Computed values

[PBEsol+SOC] rhombohedral CaMnF6 (space group R-3), uniaxial strain ∥ [0001]: -4.5%: net moment = 0.4 μB per atom
[HSE06+D3(BJ)] SbSeS (space group Cm) (remark: doubtful: the cell and its end members may not have kept one structure): energy of mixing from SbSe2 and SbS2 in the C2/m structure = 9.748 meV/atom
[SevenNet-0 (machine-learned potential)] orthorhombic In3GaP3As (space group Amm2), +1% equibiaxial strain in (001) (remark: without LO-TO splitting): top optical phonon = 317 cm⁻¹
[BLYP] tetragonal PdNi2Ga (space group P4/mmm): density of states within about 0.2 eV of the Fermi level = 0.933 states/eV per atom, mean Fermi velocity = 2.391 10⁵ m/s, spin polarisation near the Fermi level = -56.12 %, largest spin moment on one atom = 0.361 μB
[HSE06] hexagonal InGaO3 (space group P63/mmc): calculated band gap = 3.3 eV [expt.: InGaO3 (β-Ga2O3 type, C2/m): band gap 3.3 eV (approximate)]
[r2SCAN] trigonal AlPbO3 (space group P-31m), uniaxial strain ∥ [11-20]: +1%: calculated smallest direct gap = 0.501 eV
[r2SCAN+D3(BJ)-ATM] orthorhombic Mg2LiCuV2O8 (space group Amm2): energy of formation = -2.5 eV per atom
[PBEsol] monoclinic RhInO4 (space group P21/c): density of states within about 0.4 eV of the Fermi level = 0.646 states/eV per atom
[r2SCAN] CaAgRhH6 (space group F-43m), +1.5% uniaxial strain along [001]: lowest optical phonon at the zone centre (negative if imaginary) = 15.23 cm⁻¹, mean electronic relative permittivity = 5.070, long-wavelength refractive index (mean over directions) = 2.252, birefringence (extraordinary less ordinary index) = 0.008
[r2SCAN] hexagonal Ta2GeC (space group P63/mmc): volume = 14 Å³ per atom
[r2SCAN] rhombohedral Sc2N (space group R-3m): volume = 16 Å³ per atom
[MACE-MPA-0 (machine-learned potential)] rhombohedral Zr2Ti3Ir (space group R-3m): shear modulus (Hill average) = 51.81 GPa, Young's modulus (Hill average) = 137.5 GPa, elastic constant C11 = 192.3 GPa, elastic constant C12 = 78.78 GPa, elastic constant C13 = 110.2 GPa, elastic constant C33 = 227.6 GPa
[vdW-DF] monoclinic HfWMo2Te8 (space group C2): density of states within about 0.4 eV of the Fermi level = 0.679 states/eV per atom
[HSE06] orthorhombic ZrSe2 (zirconium(IV) selenide) (space group Pnma): calculated band gap = 0.6 eV [expt.: ZrSe2 (P-3m1): band gap 1.18 eV]
[PBEsol] Zr2N2O (space group I4/mmm): calculated smallest direct gap = 1.874 eV
[MACE-MPA-0 (machine-learned potential)] tetragonal Zr3Ti2Cu (space group P4/mmm): highest zone-centre vibration of the computed cell = 192.3 cm⁻¹